C8H20Br2CoO6 (P-1): theory against experiment

### Volume
| source | value | notes |
|---|---|---|
| r2SCAN+rVV10 | 9.32 Å³/atom | calculated |
| measured | 9.81 Å³/atom | 173 K, diffraction |